Computed values

Cr2ScRbO8 (No. 12), neutral missing Sc atom (v_Sc), 48-atom simulation cell by r2SCAN (remark: doubtful: the cell, or its vacuum, may be too small for this result) => net spin moment of the cell 1 μB, largest spin moment on one atom 0.109 μB
Al3Ni2La (No. 191), neutral Ni antisite on the Al site (Ni_Al), 36-site supercell, all Δμ = 0 relative to the elemental phases by HSE06 (remark: doubtful: it includes the strain energy of another functional's geometry) => formation energy 0.93 eV
AuSi7C8 (No. 8), closely spaced impurity pair by AM05 => calculated widest gap near the Fermi level 0.624 eV, calculated gap between filled and empty levels 0.000 eV
BiYO3 (No. 148), (10-11)-oriented surface, 9.8 Å thick film by PBEsol => electron affinity 3.00 eV
Ru2Al3 (I4/mmm), Ni substituting for Al (next to 9 Al and 5 Ru), 1 in 27 by vdW-DF-cx (remark: doubtful: it includes the strain energy of another functional's geometry) => substitution energy 1.52 eV
RbCaBrI2 (P21/m), (010) surface, 9.2 Å film by HSE06 => calculated band gap 4.58 eV
FeCr2 (No. 69) by MACE-MPA-0 (machine-learned potential) => volume 11.6 Å³ per atom
fergusonite yttrium orthotantalate (No. 15), H on the O site (H_O) (3-fold site), substitution level 1/16 by HSE06 => calculated widest gap near the Fermi level 3.885 eV, calculated gap between filled and empty levels 1.686 eV, net spin moment of the cell 1 μB [experimental value: undoped YTaO4 (C2/c): band gap = 5.0 eV (transmittance)]